{"formula": "CaPt₃O₆", "sg": "Cmmm", "xc": "evGW0", "computed E_gap [eV]": 1.1}
{"formula": "Ge₄Se₉", "sg": "Pca2₁", "case": "tantalum on the selenium site", "xc": "the study of a defect (r2SCAN+rVV10, against HSE06's band edges)", "defect formation energy at mid-gap under the most favorable growth conditions [eV]": 4.85}
{"formula": "ordered TiGe₀.₂₅Si₀.₇₅", "sg": "P2₁/m", "xc": "PBEsol", "computed E_gap [eV]": 0.0}
{"formula": "α-FeSO4", "sg": "Cmcm", "xc": "r2SCAN+U", "K0 [GPa]": 73}
{"formula": "Ti₃Ta₂MoB₄(100) slab", "sg": "Amm2", "xc": "r2SCAN", "ΔE_ads of undissociated H₂O at the r²SCAN level [eV]": -1.04}
{"formula": "Pr₂Rh₃Ge(101̄4) slab", "sg": "R3̄m", "xc": "r2SCAN", "surface energy γ [J/m²]": 1.4}
{"formula": "CaY₂O₄", "sg": "Cmcm", "xc": "r2SCAN", "modulus of rigidity (G) [GPa]": 53, "E [GPa]": 139}
{"formula": "Sc₂BC₂", "sg": "I4/mmm", "xc": "optB86b-vdW", "average volume per atom [Å³ per atom]": 12}
{"formula": "ordered Hg₀.₈Zn₀.₂Se", "sg": "R3m", "xc": "r2SCANh", "formation enthalpy [eV per atom]": -0.4}
{"formula": "CaMnTeO₆", "sg": "P312", "xc": "r2SCAN+U", "magnetic moment [Bohr magnetons per atom]": 0.0}
{"formula": "calcium zinc oxysulfide", "sg": "P6₃mc", "xc": "r2SCAN", "modulus of rigidity (G) [GPa]": 38, "E [GPa]": 98}
{"formula": "YWC₂(001) slab", "sg": "Pnma", "xc": "PBEsol", "electron work function [eV]": 4.5}
{"formula": "Nb₅Ga₁₃", "sg": "Cmmm", "xc": "r2SCAN", "magnetic moment [Bohr magnetons per atom]": 0.0}
{"formula": "Sr₂Pt₃(131) slab", "sg": "Cmce", "xc": "r2SCAN", "surface energy γ [J/m²]": 1.0}
{"formula": "YCoSi", "sg": "P4/nmm", "xc": "r2SCAN", "modulus of rigidity (G) [GPa]": 61, "E [GPa]": 152}
{"formula": "Ag₂HgSiTe₄", "sg": "I4̄", "xc": "derived from a search for surface states (r2SCAN+rVV10)", "remark": "a learned potential puts a cut that couldn't be used 0.07 J/m² lower", "surface-to-bulk band gap ratio (semilocal DFT) [%]": 100}
{"formula": "ScIn(110) slab", "sg": "P4/mmm", "xc": "r2SCAN", "ΔE_ads of undissociated H₂ at the r²SCAN level [eV]": -0.22}
{"formula": "Li3Ir2Al3", "sg": "R3m", "xc": "r2SCAN", "density ρ [g/cm³]": 7.54, "energy relative to competing phases [meV per atom]": -3, "cohesive energy per atom [eV per atom]": 4.38, "density of states at the Fermi level [per eV per atom]": 0.32}
{"formula": "BaPb₃O₄", "sg": "P6̄2c", "xc": "r2SCAN", "r2SCAN electronic dielectric constant": 5.28}
{"formula": "ScRu₂Sb(210) slab", "sg": "Fm3̄m", "xc": "r2SCAN+rVV10", "electron work function [eV]": 3.9}
{"formula": "Cd₂₄Zn₇VO₃₂", "sg": "Cm", "xc": "r2SCAN", "computed E_gap [eV]": 0.0}
{"formula": "Cu2SeCl", "sg": "I-42d", "xc": "r2SCAN", "average volume per atom [Å³ per atom]": 20}
{"formula": "gadolinium indate", "sg": "Ibca", "case": "neutral gadolinium vacancy", "xc": "r2SCAN", "net moment change per monovacancy (ΔM_vac) [μ_B]": 6}
{"formula": "LuYO₂(O₂)", "sg": "Cm", "xc": "HSE06", "computed E_gap [eV]": 5.9}
{"formula": "1T-nickel ditelluride(0001) slab", "xc": "r2SCAN", "ΔE_O* (r2SCAN) [eV]": 1.90}
{"formula": "Zr3InC2", "sg": "P63/mmc", "xc": "r2SCAN", "K0 [GPa]": 147}
{"formula": "C₆H₁₈B₁₀O₂", "sg": "P1̄", "xc": "r2SCAN+rVV10", "formation enthalpy [eV per atom]": -0.3}
{"formula": "Ba₂PdAl", "sg": "R3m", "xc": "r2SCAN+rVV10", "formation enthalpy [eV per atom]": -0.4}
{"formula": "gallium sesquiselenide", "sg": "P3̄m1", "xc": "r2SCAN+rVV10", "K0 [GPa]": 38, "observed": "Ga2Se3 (Cc): bulk modulus = 51 GPa (powder, high-pressure X-ray diffraction)"}
{"formula": "FeZr₃I₃", "sg": "P2₁/m", "xc": "r2SCAN+rVV10", "K0 [GPa]": 25}
{"formula": "Zr(SO4)2", "sg": "Pnma", "xc": "r2SCAN", "formation enthalpy [eV per atom]": -2.0, "observed": "formation enthalpy = -2217.1 kJ/mol (298 K)"}
{"formula": "WMn₂B₄(001) slab", "sg": "Immm", "xc": "r2SCAN", "remark": "on (001), next to Mn", "dissociative chemisorption energy of H₂ with fragments on neighbouring sites at the r²SCAN level [eV]": 0.19}